First-principles data

Crystal	Symmetry	Method	Volume [Å³/atom]	experimental value
cubic Co₄MgTb	F4̄3m, #216	DFT (r2SCAN)	14.4	-
Mg(OH)F	Pnma	DFT (r2SCAN)	8.9	volume 9.10 Å³/atom (diffraction)
monoclinic HfSc₅N₄	C2/m, #12	DFT (r2SCAN)	14.0	-
RbPrO2	R-3m	DFT (r2SCAN)	19.3	-